2H-SnS2 in P-3m1; PET-OMat-S+D3(BJ) (machine-learned potential); atomic volume 22.6 Å^3/atom
Nb2Ba2O7 in C2/m, #12; DFT-r2SCAN; atomic volume 20.4 Å^3/atom
Os2YSi2 in I4/mmm, #139; DFT (LDA); atomic volume 16.1 Å^3/atom
Pb3HgSe3Te in R3m, #160, at 8 GPa; optPBE-vdW; atomic volume 25.0 Å^3/atom
In3Ga2P3As2 in Imm2; HISS; atomic volume 24.0 Å^3/atom
Pd8Mo3Nb in C2/m, #12; AM05; atomic volume 14.6 Å^3/atom
wurtzite GaP; r²SCAN+D3(BJ)-ATM; atomic volume 20.0 Å^3/atom [experiment: GaP (F-43m): volume = 20.24 Å³/atom (diffraction)]
AgLuSSe in R-3m, #166, (11-20)-plane biaxial strain: -1.5%; DFT-PBEsol; atomic volume 21.4 Å^3/atom